Simulation summary

Q: What does r²SCAN+SOC give for W_Y (site 2 of 2) in h-yttrium indate (1 out of 6)?
A: The calculated largest gap near E_F is 1.962 eV and the calculated HOMO-LUMO gap is 0.000 eV.
Experimentally, undoped YInO3 (P63cm) has a band gap of 3.8 eV (powder, diffuse reflectance edge).

Task: estimate the optB88-vdW result for Sc4Hf3ZrN8 (R-3m).
Answer: density of states N(E) averaged over approximately E_F ± 0.4 eV 0.232 states/eV per atom